## Rb2MnH5 (P4/mmm)
r²SCAN results
calculated bandgap: 0.64 eV

## N2 O4 S4 (P1)
HSE06 results
calculated bandgap: 2.30 eV

## Br1 Cu1 O2 Sr2 (R-3m)
HSE06 results
calculated bandgap: 4.20 eV

## spinel NiCr2O4 (Fd-3m)
PBE results
calculated bandgap: 0.00 eV
lab value: optical gap 1.8 eV (spinel, ceramic, 298 K, direct-transition plot, UV-Vis absorption)

## B9 O1 (C2/m)
HSE06 results
calculated bandgap: 3.56 eV

## rubidium ytterbium fluoride (Rb2YbF4) (Cmce)
HSE06 results
calculated bandgap: 0.77 eV

## zinc beryllium sulfide (ZnBeS2) (R3m)
HSE06 results
calculated bandgap: 3.78 eV

## thortveitite-type Cd2V2O7
HSE06 results
calculated bandgap: 3.95 eV

## sodium tantalum fluoride (NaTaF6) (Fm-3m)
r²SCAN0 results
calculated bandgap: 10.05 eV

## Ca1 H4 N2 (I41/amd)
DD-RSH-CAM results
calculated bandgap: 6.20 eV

## lithium gold iodide (LiAuI4) (P21/c)
optB86b-vdW results
calculated bandgap: 0.51 eV

## terbium rhodium platinum germanide (TbRhPtGe) (Pna21)
PBE results
remark: 4f levels left out
calculated bandgap: 0.00 eV

## ordered Ba1.5Sr0.5CaMoO6 (P-4m2)
HSE06 results
calculated bandgap: 3.44 eV

## Br1 Se1 (R-3)
HSE06 results
calculated bandgap: 1.93 eV

## Al1 Co1 La1 O6 Y1 (P21)
r²SCAN+U results
calculated bandgap: 2.79 eV

## Al1 As1 O3 (P21/c)
HSE06 results
calculated bandgap: 5.82 eV

## beryllium antimonide (BeSb2) (C2221)
r²SCAN results
calculated bandgap: 0.81 eV

## lead selenide (PbSe) (P63/mmc)
r²SCAN+rVV10 results
calculated bandgap: 0.28 eV
lab value: PbSe (Fm-3m): band gap 0.27 eV (powder, diffuse reflectance)

## yttrium iron boride (YFe4B) (P6/mmm)
r²SCAN results
calculated bandgap: 0.00 eV

## LiScCuGa intermetallic (F-43m)
HSE06 with spin-orbit coupling results
calculated bandgap: 0.08 eV

## Bi4SnTe7 (P3m1)
HSE06 results
calculated bandgap: 0.16 eV

## CrCl2 (I4/mmm)
PBE results
calculated bandgap: 1.38 eV

## rubidium bismuth fluoride (RbBiF6) (R-3)
DD-r²SCANH with spin-orbit coupling results
calculated bandgap: 8.56 eV

## B1 Dy1 S3 (P63/m)
HSE06 results
remark: 4f levels left out
calculated bandgap: 2.82 eV